{"compound": "Na3H(OH)2", "space_group": "C2, no. 5", "method": "G0W0 from r2SCAN", "lowest direct E_g^QP (G0W0 from r2SCAN) [eV]": 8.02, "G₀W₀/r²SCAN gap difference E_g(direct) − E_g(fundamental) [eV]": 0.35}
{"compound": "NbO2Br", "space_group": "Ama2, no. 40", "method": "r2SCAN+D4", "ΔH_f [eV/atom]": -2.38}
{"compound": "Ni5PdGaTe2", "space_group": "I4mm, no. 107", "method": "GGA-PBEsol", "average volume per atom [Å³ per atom]": 15.1}
{"compound": "KCdGeAs2", "space_group": "P-1, no. 2", "method": "r2SCAN+rVV10", "total magnetic moment per atom [Bohr magnetons per atom]": 0.00}
{"compound": "Pt4Be3", "space_group": "I4/mmm, no. 139", "method": "r²SCAN", "r2SCAN resistivity of a square wire of width 8 nm at 300 K [uOhm cm]": 17.2}
{"compound": "Al2GeAs2", "space_group": "Imm2, no. 44", "system": "temperature: 300, grain: 50", "method": "Boltzmann equation in PET-MAD, on a structure that the potential relaxed and DFT didn't", "orientationally averaged κ_ph at T = 300 K from the BTE with MLIP force constants [W/(m·K)]": 40.03, "κ_L along the highest-κ_L direction (BTE, MLIP, 300 K) [W/(m·K)]": 45.53, "lattice contribution to the thermal conductivity at 300 K, minimized over direction (Boltzmann equation, ML interatomic potential) [W/(m·K)]": 33.75, "ratio of κ_L along the most conductive direction to that along the least conductive at 300 K (Boltzmann transport, ML interatomic potential)": 1.35, "mean phonon thermal conductivity κ_ph at 300 K for isotopically pure material (Boltzmann transport, machine-learned force field) [W/(m·K)]": 41.70, "MLIP-predicted mean relative line width of the phonon modes at 300 K from the Peierls-Boltzmann equation [%]": 0.4}
{"compound": "RbYTe2", "space_group": "P63/mmc, no. 194", "method": "HSE", "ΔH_f [eV/atom]": -1.61}
{"compound": "Zr2TcIr", "space_group": "Fm-3m, no. 225", "method": "phonons alone in r2SCAN, at 300 K", "electron mean free path at 300 K [nm]": 36.1}
{"compound": "Y2IrH2", "space_group": "I4/mmm, no. 139", "method": "r²SCAN", "D_calc [g cm⁻³]": 8.27, "ΔE vs. competing phases [meV per atom]": 14, "cohesive energy [eV/atom]": 4.82, "D(E_F) [per eV per atom]": 0.28}
{"compound": "RbKSn4", "space_group": "Cm", "system": "compare: mixture", "method": "RPBE against the same mixture", "energy above the competing-phase mixture (RPBE) [meV per atom]": 44}
{"compound": "TaO(PO4)", "space_group": "Imm2, no. 44", "method": "r²SCAN", "maximum thickness-extensional electromechanical coupling k_t² [%]": 39.9, "maximum longitudinal piezoelectric strain coefficient [pC/N]": 32.2, "highest longitudinal piezoelectric stress constant [C/m²]": 5.41, "largest thin-film transverse piezoelectric coefficient e31,f [C/m²]": 4.56, "g_33,max [mV m/N]": 85.3, "(e31,f²/ε)_max [GPa]": 66.8}
{"compound": "Cs2GaF5", "space_group": "P4/mmm, no. 123", "method": "r²SCAN", "ε_∞": 2.04, "lowest zone-centre optical mode frequency [cm⁻¹]": 55, "ω_max(Γ) with LO–TO splitting [cm⁻¹]": 541}
{"compound": "KVOF4", "space_group": "Pna21, no. 33", "experiment": "KVOF4 (P21/c): highest zone-centre phonon = 1019 cm⁻¹ (Raman)", "method": "r²SCAN", "remark": "without LO-TO splitting", "top zone-centre optical mode [cm⁻¹]": 1061}
{"compound": "K2Lu3Zn5Ge5", "space_group": "P3m1, no. 156", "method": "r²SCAN", "ΔH_f [eV/atom]": -0.46}
{"compound": "cubic K2LiAlF6", "space_group": "Fm-3m", "experiment": "K2LiAlF6 (phase not stated): refractive index = 1.39 (single crystal, at 589 nm, along c)", "method": "HSE06, on the structure from r2SCAN+rVV10, of the electrons alone, at long wavelengths", "index of refraction calculated with HSE06": 1.417, "birefringence at the HSE06 level": 0.000}
{"compound": "BiPdNbO5", "space_group": "Pm, no. 6", "method": "r2SCAN+rVV10", "remark": "or more", "maximum eigenvalue of the hole effective-mass tensor [m_e]": 50}
{"compound": "RbAc2CuSe4", "space_group": "Cmcm, no. 63", "method": "r²SCAN", "D_calc [g cm⁻³]": 5.98, "ΔE vs. competing phases [meV per atom]": 11, "cohesive energy [eV/atom]": 4.55}
{"compound": "RbClO3", "space_group": "R3m, no. 160", "method": "DD-r2SCANH with spin-orbit coupling", "DD-r²SCANH E_g(min. direct) − E_g(fundamental) [eV]": 0.00}
{"compound": "rhombohedral CsGeBr3", "space_group": "R3m, no. 160", "method": "r2SCAN+rVV10", "theoretical E_g^dir [eV]": 1.20}
{"compound": "ZrNbS6", "space_group": "Pm, no. 6", "method": "r2SCAN+D4", "electron DOS mass [m_e]": 1.37, "minimum CB to CB+1 separation ΔE_min around the CBM [eV]": 0.77, "smallest principal value of the conduction-band effective mass tensor [m_e]": 0.33, "maximum directional electron effective mass [m_e]": 3.78, "interband spacing to the next-higher band at the electron band edge [eV]": 1.39, "DOS effective mass m_d* for holes [m_e]": 8.68}
{"compound": "La2Zr2O7 pyrochlore", "experiment": "density = 6.0941 g/cm³ (pyrochlore, ceramic, theoretical density from XRD cell, X-ray lattice parameter)", "method": "r²SCAN", "D_calc [g cm⁻³]": 6.01, "ΔE vs. competing phases [meV per atom]": -57, "cohesive energy [eV/atom]": 7.36}
{"compound": "BiSn2Te2", "space_group": "I4/mmm", "system": "temperature: 800", "method": "PET-MAD, by classical dynamics", "average linear CTE (300–800 K, MD with a universal MLIP) [ppm/°C]": 22.6}
{"compound": "BaCuInS3", "space_group": "Cmcm, no. 63", "method": "r²SCAN", "ΔH_f [eV/atom]": -1.21}
{"compound": "TaSeI", "space_group": "P63mc, no. 186", "method": "r2SCAN+rVV10", "average volume per atom [Å³ per atom]": 24.3}
{"compound": "Cs2AuF", "space_group": "Cmcm, no. 63", "method": "r2SCAN+rVV10", "total magnetic moment per atom [Bohr magnetons per atom]": 0.00}
{"compound": "Y3Sc6Tl2PbC3", "space_group": "P4/mmm, no. 123", "method": "PBEsol with the coupling to phonons", "Sommerfeld constant γ [mJ/(mol K²)]": 13.73}
{"compound": "LiAuSn", "space_group": "P63/mmc, no. 194", "method": "r2SCAN+rVV10, for the best-conducting or the mean polarisation", "lowest plasmon resonance energy (max-conductivity or avg. polarization) [eV]": 9.79}
{"compound": "LiSn", "space_group": "I213", "method": "r²SCAN", "ω_log (r2SCAN) [meV]": 10.6, "r2SCAN London penetration depth λ_L in the clean limit [nm]": 53, "ξ_clean (r²SCAN) [nm]": 287, "relative width of the superconducting gap distribution on the Fermi surface (r2SCAN functional) [%]": 41, "λ_ep⟨(ħω)²⟩ with the r²SCAN functional [meV²]": 153}
{"compound": "α-Li2O", "method": "r²SCAN", "electron DOS mass [m_e]": 1.12, "smallest principal value of the conduction-band effective mass tensor [m_e]": 0.52, "maximum directional electron effective mass [m_e]": 0.52, "interband spacing to the next-higher band at the electron band edge [eV]": 5.00, "DOS effective mass m_d* for holes [m_e]": 7.14, "hole effective mass in the lightest direction [m_e]": 2.18}
{"compound": "MgTi2O2(AsO4)2", "space_group": "P21/c", "method": "r²SCAN", "ΔH_f [eV/atom]": -2.38}
{"compound": "Ti2CH", "space_group": "R-3m, no. 166", "method": "GGA-PBE", "total magnetic moment per atom [Bohr magnetons per atom]": 0.00}
{"compound": "RbAlF4", "space_group": "Ima2, no. 46", "method": "r²SCAN", "total magnetic moment per atom [Bohr magnetons per atom]": 0.00}